Computed values

monoclinic KO3Cl [P21/m], (010) surface, 8.4 Å film by r2SCAN -> ionization potential 6.93 eV
2H-WSSe [P63mc], sheet, 2 layers by LDA (remark: doubtful) -> ionization potential 4.25 eV
InP, (110) film, about 8 Å thick, with As for the outermost P by PBE0@PBE -> ionization potential 5.65 eV
tetragonal NaAlGe [P4/nmm, #129], (100) face, 4.2-Å-thick slab by PBE -> ionization potential 3.13 eV
Mg2ZnCl6, sheet by PBE -> ionization potential 8.06 eV
WMoS4 [C2/m], sheet, 2 layers by PBE+D3(BJ) -> ionization potential 5.37 eV
wurtzite SiC, (101̄0) face, H-passivated thin film, t = 13.3 Å by HSE06@PBE -> ionization potential 5.55 eV
trigonal LiGaS₂ [P3̄m1, #164], (101̄0) face, 9.2-Å-thick slab by PW91 -> ionization potential 6.29 eV
trigonal ordered Mg₀.₅Zn₀.₅Se [P3m1, #156], (112̄0) face, 8.3-Å-thick slab by PW91 -> ionization potential 6.14 eV
Mg2ZnO3 [Immm], (001) surface, 13.6 Å film by PBEsol -> ionization potential 4.42 eV
PbSnSSe [R3m], (11-20) surface, 6.4 Å film by HSE06@PBE -> ionization potential 4.68 eV
alpha-MoTe₂, atomically thin sheet, 1L nanosheet by r2SCAN+rVV10 -> ionization potential 5.08 eV [measured: MoTe2 (P63/mmc): ionisation energy = 4.9 eV ((0001) face, photoemission)]
orthorhombic MgHg₃ZnTe₅ [Imm2, #44], (100) face, 9.1-Å-thick slab by optB88-vdW -> ionization potential 5.29 eV
tetragonal GaAl₂P₃ [I4̄m2, #119], (100) face, 7.8-Å-thick slab by PBE+D3 -> ionization potential 5.46 eV
rhombohedral ScAlO₃ [R3c, #161], (112̄0) face, 7.6-Å-thick slab by PBEsol -> ionization potential 6.60 eV
ZnCd3Se4 [I-42m], sheet, 3 layers by PBE+D3(BJ) -> ionization potential 5.80 eV
Pb3SnI8 [P2/m], sheet, 2 layers by r2SCAN+D3(BJ) -> ionization potential 6.17 eV
monoclinic AlBNP [Cm, #8], (010) face, 6.1-Å-thick slab by PBE+D3(BJ) -> ionization potential 4.95 eV
rhombohedral BiSbS₃ [R3m, #160], atomically thin sheet, 1L nanosheet by PBE+D3(BJ) (remark: doubtful) -> ionization potential 6.05 eV
monoclinic CoNbO₄ [C2/m, #12], (100) face, 17.3-Å-thick slab by BLYP (remark: doubtful: the cells may differ in a second way, such as a distortion that only some of them made, so their differences needn't come from the stated change) -> ionization potential 7.54 eV
orthorhombic GeSe, atomically thin sheet, 2-layer-thick film by rVV10 (remark: doubtful: the k-points may have missed a band edge, or a crossing of bands) -> ionization potential 4.81 eV [measured: GeSe (orthorhombic layered, Pnma): ionisation energy = 5.48 eV (XPS)]
rhombohedral KAsF₆ [R3̄, #148], (112̄0) face, 11.1-Å-thick slab by PBEsol -> ionization potential 9.56 eV
w-BN [P6₃mc, #186], (101̄0) face, 19.9-Å-thick slab by PBEsol -> ionization potential 6.44 eV
ordered Al₀.₅Ga₀.₅Cl₃, lead dopant on a gallium site (PbGa) in a sheet, 1/4 substitution by r2SCAN -> ionization potential 6.98 eV
TiO₂, (100)-oriented film, around 12 angstroms thick, outermost oxygen swapped out for selenium by PBEsol -> ionization potential 6.50 eV
Si-I, (001) face, H-passivated thin film, t = 4.1 Å by HSE06@PBE -> ionization potential 6.16 eV
AlGa₅Se₃S₃, neutral selenium-on-gallium antisite defect (SeGa) (next to 1 Al, 2 S and 1 Se) in a sheet, 36-atom supercell by r2SCAN (remark: doubtful) -> ionization potential 5.89 eV
trigonal InGaAlSb₃ [P3m1, #156], (112̄0) face, 8.9-Å-thick slab by PBE+D3 -> ionization potential 4.53 eV
rhombohedral CdZnSeTe [R3m, #160], (112̄0) face, 6.6-Å-thick slab by HSE06@PBE -> ionization potential 5.99 eV
sinoite (Si₂N₂O), (010) face, 5.5-Å-thick slab by PBE -> ionization potential 6.36 eV
rutile GeO2 [P42/mnm], (100) surface, 11.0 Å film by PBE+D3(BJ) -> ionization potential 8.46 eV
monoclinic Al₃InP₂Sb₂ [Cm, #8], (010) face, 4.2-Å-thick slab by PBEsol -> ionization potential 5.29 eV